{"compound": "TaSiAs", "space_group": "P3112, no. 151", "expt.": "TaSiAs (P4/nmm): volume = 16.03 Å³/atom (diffraction)", "method": "DFT (r2SCAN)", "mean atomic volume [A^3/atom]": 15.5}
{"compound": "Mn2Pd4InP", "space_group": "R-3m", "method": "DFT-PBEsol", "v_t (polycrystal) [km/s]": 1.948, "θ_D from the mean sound velocity [K]": 267.3}
{"compound": "PbSb2O6", "space_group": "P-31m", "system": "at 7.5 GPa", "method": "HSE06@PBE", "calculated minimum direct band gap [eV]": 3.345}
{"compound": "NaLi2IrH6", "space_group": "P-3m1", "method": "SG4", "E_f [eV atom⁻¹]": -0.38}
{"compound": "Ni3AuCu2Sn2", "space_group": "Amm2", "system": "+1% uniaxial strain along [001]", "method": "DFT (r2SCAN)", "a-axis length [Å]": 4.276, "unit cell dimension b [Å]": 5.608, "unit-cell edge length c [Å]": 9.460, "volumetric mass density [g/cm³]": 10.80, "average nearest-neighbor distance [Å]": 2.588, "distance from copper to the closest atom in its first coordination shell [Å]": 2.510}
{"compound": "Nb5Mn", "space_group": "P4/mmm, no. 123", "method": "RPA@r²SCAN", "remark": "doubtful: the reference from which the result counts may be unsound", "E_f [eV atom⁻¹]": -0.02}
{"compound": "PbGeSi4N8", "space_group": "I-4, no. 82", "method": "PET-OMat-S (machine-learned potential)", "lowest optical phonon frequency at Γ (imaginary shown as negative) [cm⁻¹]": 120.8}
{"compound": "PdPt6Ni5", "space_group": "Immm, no. 71", "method": "EAM (force field)", "remark": "without LO-TO splitting", "maximum zone-center phonon frequency (no LO-TO splitting) [cm⁻¹]": 238}
{"compound": "Si3C2", "space_group": "I-4m2, no. 119", "method": "hybrid DFT (HSE06)", "remark": "doubtful: it includes the strain energy of another functional's geometry", "E_f [eV atom⁻¹]": 0.73}
{"compound": "Cu4Cl2IBr", "space_group": "I-4, no. 82", "method": "DFT (r2SCAN)", "effective mass of electrons [m0]": 0.22}
{"compound": "Cu6AlGe", "space_group": "P4/mmm, no. 123", "method": "DFT-PBEsol", "single-crystal elastic constant C33 [GPa]": 192.9, "single-crystal elastic constant C44 [GPa]": 85.55, "ν_H": 0.335, "longitudinal acoustic velocity (polycrystalline average) [km/s]": 5.226, "v_t (polycrystal) [km/s]": 2.604, "θ_D from the mean sound velocity [K]": 379.2}
{"compound": "LiFeI4", "space_group": "P2/m, no. 10", "system": "opposite spins on successive (010) layers", "method": "r²SCAN+rVV10", "mean atomic volume [A^3/atom]": 31.9}
{"compound": "Yb2NiPdSb2", "space_group": "P-4m2, no. 115", "system": "in the unit cell of Yb2PdPtSb2", "method": "SevenNet-l3i5 (machine-learned potential)", "single-crystal elastic constant C44 [GPa]": 13.16, "ν_H": 0.337, "longitudinal acoustic velocity (polycrystalline average) [km/s]": 3.008, "v_t (polycrystal) [km/s]": 1.493, "θ_D from the mean sound velocity [K]": 172.3}
{"compound": "CaIn2SiO6", "space_group": "Cc, no. 9", "system": "P = 8 GPa", "method": "PET-OMat-S (machine-learned potential)", "mean atomic volume [A^3/atom]": 12.5}
{"compound": "Ga5P2AsSb2", "space_group": "I-4m2, no. 119", "system": "(001) in-plane biaxial strain of -3%, no out-of-plane cell relaxation", "method": "DFT (r2SCAN)", "directional harmonic mean hole mass ⟨1/m_h*⟩⁻¹ [m0]": 0.159, "energy relative to the unstrained structure [meV per atom]": 23.49, "average in-plane stress (tensile positive) [GPa]": -5.477}
{"compound": "CoFe", "space_group": "Pnma, no. 62", "system": "in the unit cell of CoRh", "expt.": "unstrained CoFe (Pm-3m): ordered moment = 2.9 μB (for Fe)", "method": "DFT (r2SCAN)", "density of states within about 0.2 eV of the Fermi energy [states/eV per atom]": 0.618, "spin polarization P close to the Fermi level [%]": -57.32, "largest local spin magnetic moment μ_spin [μ_B]": 3.061}
{"compound": "GeSiC3", "space_group": "Imm2, no. 44", "method": "DFT (r2SCAN)", "mean atomic volume [A^3/atom]": 10.0}
{"compound": "In3Ag2Co2Sb3", "space_group": "P3m1", "system": "-1.2% uniaxial strain along [1-100]", "method": "MS-PBEl", "density of states within about 0.2 eV of the Fermi energy [states/eV per atom]": 0.503}
{"compound": "WO2 (tungsten dioxide)", "space_group": "Pbca, no. 61", "method": "WC", "density of states within about 0.4 eV of the Fermi energy [states/eV per atom]": 0.351}
{"compound": "Mg8Al", "space_group": "I4/mmm", "method": "mBEEF", "density of states within about 0.2 eV of the Fermi energy [states/eV per atom]": 0.354}
{"compound": "Cu2NbVO6", "space_group": "R3, no. 146", "system": "-3% uniaxial strain parallel to [0001]", "method": "hybrid DFT (HSE06)", "remark": "doubtful", "effective mass of electrons [m0]": 2.84}
{"compound": "PbRuO3", "space_group": "P21/m, no. 11", "method": "HSE06+D3", "a-axis length [Å]": 6.612, "unit cell dimension b [Å]": 3.146, "unit-cell edge length c [Å]": 6.596, "volumetric mass density [g/cm³]": 9.013, "average nearest-neighbor distance [Å]": 2.033, "cell angle beta (conventional cell) [degrees]": 106.9}
{"compound": "Ag5Sn3", "space_group": "C2/m, no. 12", "method": "DFT-PBEsol", "density of states within about 0.2 eV of the Fermi energy [states/eV per atom]": 0.322}
{"compound": "TiOF (titanium(III) oxyfluoride)", "space_group": "P41212, no. 92", "method": "DFT-PBEsol", "density of states within about 0.4 eV of the Fermi energy [states/eV per atom]": 0.607, "spin polarization P close to the Fermi level [%]": 61.45, "largest local spin magnetic moment μ_spin [μ_B]": 0.681}